First-principles data

crystal	symmetry	system	functional	remark	calculated direct band gap [eV]	lab value
GeSiC	Imm2	uniaxial strain ∥ [100]: -1.5%	HSE12	doubtful	0.428	-
PbSc2S4	R-3m	-	sX-LDA	-	2.191	-
antifluorite Li2O	-	uniaxial strain ∥ [110]: +1.6%	PBE0	-	7.781	-
rhombohedral CdSnO3	-	ε = +1.5% along [11-20], all other strain components zero	GW (G0W0 from PBE)	-	2.267	unstrained CdSnO3 (ilmenite, R-3): band gap 3.07 eV
BaTiAs2O8	C2/m	-	TASK	-	3.644	-
CdSiP2	I-42d	-1% (100) biaxial strain	r2SCAN0	-	2.723	unstrained CdSiP2 (I-42d): smallest direct gap 2.71 eV (300 K, reflectance spectra)
Sr4Bi2O	I4/mmm	-	PBEsol	-	0.951	-
TeO2	Ima2	-	ωB97X	-	8.420	TeO2 (alpha-TeO2 (paratellurite), P41212): smallest direct gap 3.79 eV (powder, diffuse reflectance spectroscopy)
TlNbOBr4	C2	under 2 GPa	rVV10	-	1.171	-
HgZn3Te4	Amm2	-	PBEsol	-	0.501	-
Ca2ThS4	Cmmm	uniaxial strain ∥ [001]: -3%	HSE06	-	3.553	-
Cs2O	Fm-3m	-	r2SCAN	-	2.028	Cs2O (R-3m): smallest direct gap 2.2 eV (powder, 4.2 K, optical absorption)
monoclinic WO3	P21/c	-	HSE12s	-	2.824	smallest direct gap 3.5 eV (direct optical gap, photoelectrochemical)
BN	F-43m	+2.4% uniaxial strain along [111]	LMBJ	-	9.568	BN (hexagonal (layered), P63/mmc): smallest direct gap 6.42 eV (film, 300 K, photocurrent excitation spectroscopy)
MgGeO3	C2/m	on the lattice of MgSiO3	r2SCAN	-	3.999	unstrained MgGeO3 (Pbca): optical gap 5.68 eV (polycrystal, 295 K, diffuse reflectance)
BeMn2O8	P-3m1	-	r2SCAN	-	1.667	-
Mg3Cd2O5	I4/mmm	on the lattice of Mg3Zn2O5	r2SCAN	-	2.833	-
SiAsS	P-1	ε = +2.4% along [100], all other strain components zero	DD-r2SCANH	-	2.967	-
LuLi2GaS4	I-4	-	HSE06	-	4.365	-
Sr4YSc7O16	Pm	under 4 GPa	r2SCAN+D3(BJ)-ATM	-	4.044	-
Zn7Se5Te2	R3m	-	HSE06	-	1.512	-
ReAlSn	P4/nmm	-	HSE06	-	1.260	-
SO2	Aea2	under 3 GPa	PBE0-1/3	-	6.480	-
SnHf2SiO8	Cmmm	in the unit cell of SnGe2SiO8	HSE06	-	4.172	-
CsNaOsO4	I-4	-	DD-RSH-CAM	-	5.365	-
Au2CdHfSe2Te2	Fmm2	on the lattice of Ag2CdHfSe2Te2	HSE06	-	1.336	-
BaCaBiTaO6	Cm	-	evGW0@PBEsol	-	4.036	-
Cs2PdH6	Fm-3m	-	HSE06	-	4.382	-
NaAg3TiSe4	P-43m	-	GW (G0W0 from HSE06)	-	3.095	-
In3GaN4	I-42m	+3% biaxial strain in the (001) plane	HSE06	-	0.756	-
vacancy-ordered double perovskite Rb2SnCl6	-	-	evGW0@r2SCAN	-	5.773	optical gap 4.42 eV (powder, diffuse reflectance)
CaAgSCl	R3m	-	rVV10	-	1.538	-